{"compound": "wurtzite AsIn", "observed": "AsIn (ZnS type, F-43m): formation enthalpy = -57.7 kJ/mol (298 K)", "method": "PBE+D3(BJ)", "enthalpy of formation [eV atom⁻¹]": -0.17}
{"compound": "NbO₅Ta", "space_group": "Pm, No. 6", "system": "under biaxial strain of +1.6% in the (001) plane", "method": "DFT-PBEsol", "lattice parameter along the a axis [Å]": 3.900, "lattice constant b [Å]": 3.915, "c lattice constant [Å]": 6.733, "ρ_calc [g cm⁻³]": 5.972, "average nearest-neighbor distance [Å]": 1.942, "shortest Nb–neighbor distance in the first coordination shell [Å]": 1.872}
{"compound": "TbCdAs", "space_group": "P-6m2", "system": "on the lattice of TbInAs", "method": "DFT (LDA)", "density of states within about 0.2 eV of the Fermi energy [states/eV per atom]": 2.662, "⟨v_F⟩ [10⁵ m/s]": 0.913, "electron spin polarization in an energy window around E_F [%]": -77.11, "largest local spin magnetic moment μ_spin [μ_B]": 6.387}
{"compound": "zinc-blende AlAs", "system": "under biaxial strain of -4.5% in the (110) plane", "observed": "unstrained AlAs (F-43m): volume = 22.67 Å³/atom (diffraction)", "method": "GFN1-xTB (tight binding)", "atomic volume [Å³ per atom]": 20.7}